First-principles data

Calculations on chalcopyrite MgSnP2 with Boltzmann equation in r2SCAN yield a fractional contribution of intermode tunnelling to κ_ph at room temperature from the phonon Boltzmann equation in r2SCAN of 0.66 %, a ratio of maximum to minimum directional lattice thermal conductivity at room temperature from the Boltzmann transport equation with the r2SCAN functional of 1.16, a 300 K lattice thermal conductivity (LTC) in the lowest-κ direction from r2SCAN Boltzmann transport calculations of 18.48 W/(m K), an average phonon linewidth-to-frequency ratio at room temperature from the Boltzmann transport equation with r2SCAN of 0.72 % and an average lattice thermal conductivity at room temperature (r2SCAN) of 19.5 W/(m K).
Calculations on CaBi2O4 (C2/m) with hybrid DFT (HSE06) yield a calculated E_g^dir of 3.18 eV.
With hybrid DFT (HSE06), we obtain for SrCaSn (Pnma) a calculated E_g^dir of 0.68 eV.
Calculations on La2SbO (P4/nmm, tetragonal) with DFT (r2SCAN) yield a V/N of 26.0 Å^3/atom.
With Boltzmann equation in r2SCAN, we obtain for Na2VO3 (C2/c) (temperature: 300) an average frequency-normalised phonon broadening at room temperature at the r2SCAN level of 3.2 % and a fractional contribution of intermode tunnelling to κ_ph at room temperature from the phonon Boltzmann equation in r2SCAN of 18.78 %.
With derived from AMSET without the carriers' screening of phonons (r2SCAN's bands fitted to HSE06's, with spin-orbit coupling), and from the phonons' Boltzmann equation (r2SCAN+rVV10), we obtain for Si2TeS2 (Cc, monoclinic) a ZT_max (p-type, T = 600 K, κ_ph scaled from 300 K) of 0.51.
Calculations on ordered AgIn0.5Ga0.5Te2 (I-4, tetragonal) with an optimally tuned hybrid with spin-orbit coupling yield a calculated bandgap of 1.10 eV. Experiment gives AgIn0.5Ga0.5Te2 (alloy, I-42d) a band gap of 1.16 eV (film, 295 K, optical absorption edge).
With MPB, on r2SCAN with the gap of HSE06, we obtain for MgTe (F-43m, cubic) a shortest wavelength with anomalous dispersion in a waveguide of 802 nm.
Calculations on Gd3AlO6 (Cmc21, orthorhombic) with HSE06, on the structure from r2SCAN yield an ε_inf of 3.68.
With DFT (r2SCAN), we obtain for a (21-30)-oriented V5Ge3C surface (P63/mcm, hexagonal) a surface energy γ of 1.99 J m-2.
Calculations on wurtzite-derived Zn2SbN3 (Cmc21) with G0W0 from r2SCAN (with r2SCAN's spin-orbit coupling added) yield a calculated spin-orbit-corrected G0W0 minimum direct gap of 1.47 eV and a calculated difference between the direct and fundamental band gaps (G0W0+SOC) of 0.00 eV.
With hybrid DFT (HSE06), we obtain for SiSeS (P21/c, monoclinic) a calculated bandgap of 3.58 eV.